First-principles data

MACE-MPA-0 (machine-learned potential) run on PtAl (R-3m) finished: lowest zone-centre optic mode frequency (negative when imaginary) = 129.4 cm^-1
DFT-PBE run on Ga2AlN3 (I-4m2) finished: hole conductivity effective mass (directional harmonic mean) = 0.470 m₀
DFT-PBE run on Na4HI3 (Pm-3m) finished: calculated VBM–CBM gap = 2.88 eV
DFT-PBEsol run on γ-TiCu (P4/nmm), at a pressure of 1.5 GPa finished: volume = 13.7 Å^3/atom; vs measured: TiCu (P4/nmm) at ambient pressure: volume = 14.22 Å³/atom (diffraction)
WC run on Ti2Pt2GeSi (P-4m2) finished: hole conductivity effective mass (directional harmonic mean) = 0.698 m₀
PBEsol0 run on TiNiSn (F-43m), on the lattice of HfNiSn finished: net spin moment = 0.00 μ_B/atom
DFT (r2SCAN) run on InSbNAs (P3m1) finished: density = 5.971 g/cc, mean nearest-neighbour distance = 2.346 Å, length of lattice vector a = 4.125 Å, c-axis length = 6.143 Å, avg. NN distance at the Sb site (3 neighbors) = 2.397 Å
DFT-PBEsol run on cubic BAs (F-43m), uniaxially strained by +3.6% along [111] finished: volume = 14.0 Å^3/atom; vs measured: unstrained BAs (F-43m): volume = 13.63 Å³/atom (diffraction)